Calculated properties

PBEsol run on Mn3GaN [Pm-3m], no spin finished: cell volume per atom = 10.2 Å³ per atom [measured: Mn3GaN (Pm-3m): volume = 11.85 Å³/atom (diffraction)]
PBEsol run on Ga3NAs2 [Imm2, No. 44] finished: cell volume per atom = 18.2 Å³ per atom